{"formula": "SrHN", "sg": "I4mm", "xc": "GGA-PBEsol", "E_form [eV per atom]": -0.76}
{"formula": "Y2FeZnO6", "sg": "R-3", "case": "keeping the La2FeZnO6 lattice", "xc": "mBEEF", "density of states N(E) averaged over approximately E_F ± 0.2 eV [states/eV per atom]": 0.770, "spin polarisation near the Fermi level [%]": -48.79, "max. atomic spin moment m_s [μB]": 2.711}
{"formula": "SO2", "sg": "Ama2", "xc": "GGA-PBEsol", "remark": "doubtful", "b-axis length [Å]": 7.767, "cell length c [Å]": 4.653}
{"formula": "plattnerite (PbO2)", "case": "biaxial ε_∥ = -1.2%, (100) plane", "xc": "r²SCAN", "E(ε) − E(0) [meV per atom]": 1.781, "average in-plane stress (σ_xx + σ_yy)/2 (tensile > 0) [GPa]": -1.673}
{"formula": "CaMoO4", "sg": "Cmcm", "case": "keeping the SrMoO4 lattice", "xc": "GGA-PBEsol", "avg. NN distance r_NN [Å]": 1.890, "⟨d⟩ from the Ca site to its 8 NNs [Å]": 2.603}
{"formula": "ordered MgS0.5Se0.5", "sg": "R-3m", "case": "pressurized to 5 GPa", "xc": "mBEEF", "volume per atom [Å³/atom]": 17.7}
{"formula": "ordered Fr3TeSe0.5S0.5", "sg": "P3", "xc": "PET-MAD-S 1.6 (machine-learned potential)", "volume per atom [Å³/atom]": 47.0}
{"formula": "SiC", "sg": "I2_12_12_1", "case": "pressurized to 20 GPa", "xc": "vdW-DF2", "volume per atom [Å³/atom]": 10.5, "lab value": "SiC (R3m) at ambient pressure: volume = 10.33 Å³/atom (diffraction)"}